Task: estimate the r2SCAN result for monoclinic Bi4Br3ISe4 [Pm] (remark: doubtful: the cell and its end members may not have kept one structure).
Answer: excess enthalpy over a mechanical mixture of Pnma BiSeI and Pnma BiSeBr 3.317 meV per atom

Task: estimate the r2SCAN result for the (0001) surface of geikielite (MgTiO3) [R-3] (9.2 Å film).
Answer: specific surface energy 1.21 J/m²

Task: estimate the LDA result for W substituting for Zr (site 2 of 2) in HfZr2TiN4 [P2/m] (under +1.2% of biaxial strain in the (001) plane ({0001} on the underlying hexagonal axes), 12.5% W).
Answer: electronic density of states near the Fermi level (within about 0.4 eV) 0.376 states/eV per atom

Task: estimate the HSE06 result for trigonal LiNbO3.
Answer: calculated energy band gap 4.86 eV
In experiments on LiNbO3 (R3c), the band gap is 4.0 eV (trigonal).

Task: estimate the AM05 result for orthorhombic PdSi2Ti(0 1 0) surface [Pmc21] (14.3 Å slab).
Answer: electronic density of states near the Fermi level (within about 0.2 eV) 0.592 states/eV per atom

Q: What does PBEsol give for a neutral Zr-on-Ti antisite in ZrTi2N3 [P-3m1] (24-atom cell, from the pure elements)?
A: The E_f is 0.25 eV.

Q: What does PBEsol give for trigonal LiS6Ti3 [P-3m1]?
A: The electronic density of states near the Fermi level (within about 0.4 eV) is 0.346 states/eV per atom.

Q: What does revPBE give for wurtzite GaSb?
A: The calculated energy band gap is 0.17 eV.
As measured, GaSb (P63mc) has a band gap of 0.84 eV (nanostructure, monochromated valence EELS onset).

Q: What does PBE give for a neutral N vacancy (site 2 of 2) in GaAlN2 [Pmc21] (32-atom cell)?
A: The average outward breathing displacement of the defect's nearest neighbours is -0.056 Å and the maximum change in position of a host atom is 0.123 Å.

Q: What does PBEsol give for trigonal AsGaInSb(11-20) surface [P3m1] (8.5 Å slab)?
A: The calculated energy band gap is 1.08 eV.

Task: estimate the LDA result for tetragonal AsPSn2 [P4/mmm].
Answer: electronic density of states near the Fermi level (within about 0.4 eV) 0.369 states/eV per atom

Task: estimate the HSE06@PBE result for a neutral Se-on-Te antisite (site 2 of 2) in In5GaTe2Se4 [P3m1] (36-atom cell).
Answer: calculated gap between the highest occupied and lowest unoccupied levels 0.191 eV